Computed values

Calculations on KCN5O2 (space group Cc, No. 9) (-1.5% (001) biaxial strain) with HSE06 hybrid DFT yield a mean atomic volume of 14.5 Å^3/atom. Calculations on UAs (space group Pm-3m) with HSE03 yield a mean atomic volume of 22.0 Å^3/atom. In experiments on UAs (Fm-3m), the volume is 23.96 Å³/atom (diffraction). Calculations on MgAg2GeSe4 (space group P1) with HSE06 hybrid DFT yield a ΔH_f of -0.56 eV atom⁻¹. With HSE06 hybrid DFT, we obtain for SbNi2GaO6 (space group R3, No. 146) a computed VBM–CBM gap of 3.23 eV. With DFT-LDA, we obtain for HgCd4S3Se2 (space group Imm2, No. 44) a hole eff. mass (directional harmonic avg.) of 0.132 mₑ. With DFT (PBEsol), we obtain for SrPdIn (space group P-62m) a lowest zone-center optical phonon frequency (negative if imaginary) of 62.90 cm-1. With r²SCAN+D3(BJ), we obtain for HfZr2S2Te3Se (space group P1, No. 1) (31% unlike-species pairs, Cm ordering) a computed VBM–CBM gap of 0.00 eV. With DFT (PBEsol), we obtain for NbMn2Fe (space group P4/mmm, No. 123) (lattice fixed to that of NbRu2Fe) (remark: doubtful) a magnetocrystalline anisotropy energy (MAE, easy axis positive) of -0.005 meV/atom. Calculations on PtPd3Co4 (space group I4/mmm) with EAM (force field) yield a lowest zone-center optical phonon frequency (negative if imaginary) of 100.9 cm-1. With r²SCAN+SOC, we obtain for BaIn6Si2 (space group P4/mmm, No. 123) a ΔH_f of -0.10 eV atom⁻¹. With r2SCAN meta-GGA, we obtain for L12-ordered Fe3Pt (uniaxial strain ∥ [110]: +4.5%, transverse dimensions constant) (remark: doubtful: the cells may differ in a second way, such as a distortion that only some of them made, so their differences needn't come from the stated change) an average DOS within approximately ±0.2 eV of the Fermi level of 0.846 states/eV per atom. With DFT (PBEsol), we obtain for TiCo7 (space group P-6m2) (+0.75% biaxial strain in the (0001) plane) (remark: doubtful) a mean atomic volume of 10.9 Å^3/atom. With HSE03, we obtain for BaYCu2Pb2 (space group P-3m1, No. 164) a computed VBM–CBM gap of 0.00 eV. Calculations on TaWIrPt5 (space group Amm2, No. 38) (lattice fixed to that of TaWIrCo5) with DFT (PBEsol) yield a Debye temperature (elastic) of 454.8 K. Calculations on Cd5HgS3Te3 (space group Cm, No. 8) (+0.8% (001) biaxial strain) with r2SCAN meta-GGA yield a computed lowest direct bandgap of 0.684 eV. Calculations on B2 TiRu (space group Pm-3m, No. 221) with PET-OMat-S (machine-learned potential) yield a mean atomic volume of 14.6 Å^3/atom. Measurements on TiRu (Pm-3m) find a volume of 14.42 Å³/atom (diffraction).